Simulation summary

According to DFT-PBEsol, the (100) surface of Cu2Sb-type MnAlGe (P4/nmm) (9.6 Å film) has a workfunction of 4.64 eV. At the DFT-r2SCAN level, a two-dimensional (2D) nanosheet of 1T-TaS2 (P-3m1) (2-layer-thick film) shows a workfunction of 5.14 eV. As measured, TaS2 (P-3m1) has a work function of 5.2 eV. According to DFT-PBEsol, the VWCo2Si2(010) surface (Pmc2_1) (film 6.8 angstroms in thickness) has a workfunction of 4.56 eV. At the DFT-r2SCAN level, the NaTl-type LiZn(111) surface (film 7.0 angstroms in thickness) shows a workfunction of 2.85 eV. At the DFT-PBE level, the GeSiC(11-20) surface (P3m1) (film 6.6 angstroms in thickness) shows a workfunction of 4.27 eV. At the DFT-PBE level, the In(001) surface (Im-3m) (film 5.7 angstroms in thickness) shows a workfunction of 4.00 eV. When In (phase not stated) is measured, the work function is 4.12 eV (polycrystal or average over low-index faces). According to DFT-PBEsol, the PdNiGeSi(100) surface (Pmn2_1) (film 10.3 angstroms in thickness) has a workfunction of 4.66 eV. At the r2SCAN+SOC level, the TaW2Si6(100) surface (C2/m) (film 15.8 angstroms in thickness) shows a workfunction of 4.39 eV. According to DFT-PBEsol, a (0001)-oriented film of Ag2In3 (about 12 Å thick, with antimony in place of the outermost indium) has a workfunction of 4.34 eV. According to DFT-PBE, the (110) surface of rock-salt LaAs (Fm-3m) (11.0 Å film) has a workfunction of 3.34 eV. According to DFT-r2SCAN, a two-dimensional (2D) nanosheet of TaSe2 (P6_3/mmc) (2-layer-thick film) has a workfunction of 5.54 eV. When TaSe2 (P63/mmc) is measured, the work function is 5.5 eV (film, 4 layers, in-situ ultraviolet photoemission). At the r2SCAN+rVV10 level, the CoNiGeSi(001) surface (P2_1) (film 13.6 angstroms in thickness) shows a workfunction of 4.64 eV. According to DFT-r2SCAN, the CaMnSn(100) surface (P4/nmm) (film 11.1 angstroms in thickness) (remark: not the ground state) has a workfunction of 3.38 eV. According to DFT (LDA), the TaMo(010) surface (Cmmm) (film 11.6 angstroms in thickness) has a workfunction of 4.48 eV. At the DFT-PBEsol level, the Ti2NbAl3(10-10) surface (P-3m1) (film 11.7 angstroms in thickness) shows a workfunction of 4.12 eV. According to PBEsol+SOC, the (001) surface of Re2SiGe (P21) (9.7 Å film) has a workfunction of 4.70 eV.